First-principles data

At the DFT-HSE06 level, a neutral Ag-site vacancy in AgAu3 (space group Cmmm) (supercell of 32 atoms) shows a density of states within about 0.4 eV of the Fermi energy of 0.235 states/eV per atom.

According to HISS, MgIn8 (space group I4/mmm) (remark: doubtful) has a density of states within about 0.4 eV of the Fermi energy of 0.405 states/eV per atom.

According to DFT-PBEsol, La3SmN4 (space group Pm-3m) has a density of states within about 0.4 eV of the Fermi energy of 1.282 states/eV per atom, a spin polarization near E_F of 81.12 % and a largest local magnetic moment (spin contribution) of 5.167 μ_B.

According to HSE06+D3(BJ), Cl substituting for S (site 4 of 7) in Hf3TaS7Se (space group P3m1) (1 in 28) (remark: doubtful: the average over energy may be far from the value at the Fermi level itself, and can even change the other way) has a density of states within about 0.4 eV of the Fermi energy of 0.121 states/eV per atom.

At the DFT-PBEsol level, MoTa2Ti (space group Immm) shows a density of states within about 0.4 eV of the Fermi energy of 1.154 states/eV per atom.

According to HISS, substitutional La on the Sr site in Pd3MgSr2Ge4 (space group C222) (substitution level 1/6) has a density of states within about 0.4 eV of the Fermi energy of 0.369 states/eV per atom.

At the DFT-r2SCAN level, Sn3Y3Ge (space group Cmcm) shows a density of states within about 0.4 eV of the Fermi energy of 0.364 states/eV per atom.

According to DFT (LDA), substitutional C on the N site in Zr4N (space group Pm-3m) (substitution level 1/8) has a density of states within about 0.4 eV of the Fermi energy of 0.895 states/eV per atom.

At the GAM level, V10MnCuSi4 (space group I-42m) (remark: doubtful: the average over energy may be far from the value at the Fermi level itself, and can even change the other way) shows a density of states within about 0.4 eV of the Fermi energy of 0.784 states/eV per atom.

At the vdW-DF3-opt2 level, substitutional Co on the Cu site in Al2CuTi3 (space group P2/m) (substitution level 1/4) shows a density of states within about 0.4 eV of the Fermi energy of 0.983 states/eV per atom.

According to DFT-PBEsol, substitutional Mn on the Mo site (site 1 of 3) in ordered W0.125Mo0.875 (space group R-3m) (substitution level 1/28) has a density of states within about 0.4 eV of the Fermi energy of 0.677 states/eV per atom, a spin polarization near E_F of 7.89 %, a total spin moment m_s of the cell of 2.318 μ_B and a largest local magnetic moment (spin contribution) of 2.169 μ_B.

According to HSE12, Cr substituting for V in Ba2VS4 (space group P21/m) (1 in 4) has a density of states within about 0.4 eV of the Fermi energy of 0.000 states/eV per atom, a total spin moment m_s of the cell of 5 μ_B and a largest local magnetic moment (spin contribution) of 2.072 μ_B.

At the HSE03 level, phi-In2Ag (space group I4/mcm) shows a density of states within about 0.4 eV of the Fermi energy of 0.357 states/eV per atom.

At the BEEF-vdW level, substitutional Hf on the Nb site (next to 1 C and 5 N) in NbZrCN (space group P4mm) (12.5% Hf doping) shows a density of states within about 0.4 eV of the Fermi energy of 0.356 states/eV per atom.

According to DFT-HSE06, substitutional As on the Sb site in A15 V3Sb (space group Pm-3n) (substitution level 1/8) has a density of states within about 0.4 eV of the Fermi energy of 0.352 states/eV per atom.

According to HSEsol, CuNiZn2Ge (space group P2/m) has a density of states within about 0.4 eV of the Fermi energy of 0.204 states/eV per atom.

At the TM level, a neutral La vacancy (site 4 of 5) in La14InSn (space group P4/mmm) (32-atom cell) shows a density of states within about 0.4 eV of the Fermi energy of 1.460 states/eV per atom.

At the BEEF-vdW level, Sr2LaMn2O7 (space group I4/mmm) shows a density of states within about 0.4 eV of the Fermi energy of 0.117 states/eV per atom, a spin polarization near E_F of 53.99 % and a largest local magnetic moment (spin contribution) of 3.161 μ_B. Experimentally, Sr2LaMn2O7 (I4/mmm) has an ordered moment of 2.63 μB (bilayer Ruddlesden-Popper, tetragonal, type-A AFM, for Mn, 20 K, single crystal neutron diffraction).

According to DFT-PBEsol, substitutional Sc on the Co site in inverse Heusler CoFe2Ge (substitution level 1/8) has a density of states within about 0.4 eV of the Fermi energy of 0.631 states/eV per atom, a spin polarization near E_F of -10.68 %, a total spin moment m_s of the cell of 39.64 μ_B and a largest local magnetic moment (spin contribution) of 2.670 μ_B.

At the HSE03 level, substitutional Ni on the Al site (5-fold site) in Al3Zn4MgCa2 (space group C222) (substitution level 1/9) shows a density of states within about 0.4 eV of the Fermi energy of 0.424 states/eV per atom.

At the vdW-DF-C09 level, a neutral B interstitial defect in InZnAu14 (space group P4/mmm) (supercell of 32 atoms) shows a density of states within about 0.4 eV of the Fermi energy of 0.295 states/eV per atom.

According to DFT-HSE06, V substituting for Ti (site 3 of 3) in Ti3Ta2NbRu6 (space group Fmm2) (1 in 6) has a density of states within about 0.4 eV of the Fermi energy of 0.583 states/eV per atom, a spin polarization near E_F of 15.22 %, a total spin moment m_s of the cell of 2.455 μ_B and a largest local magnetic moment (spin contribution) of 2.168 μ_B.

According to DFT-PBEsol, Ba substituting for La in LaIrAl6 (space group P4/mmm) (1 in 4) has a density of states within about 0.4 eV of the Fermi energy of 0.337 states/eV per atom.

According to HSEsol, substitutional Ge on the Si site (site 3 of 3) in MoTi3Si4 (space group Cmc21) (12.5% Ge doping) has a density of states within about 0.4 eV of the Fermi energy of 0.434 states/eV per atom.